As measured, ZnCu2SiS4 (Pmn21) has a volume of 18.26 Å³/atom (296 K, diffraction). We ran HSEsol on stannite ZnCu2SiS4 and found that its cell volume per atom is 18 Å3/atom.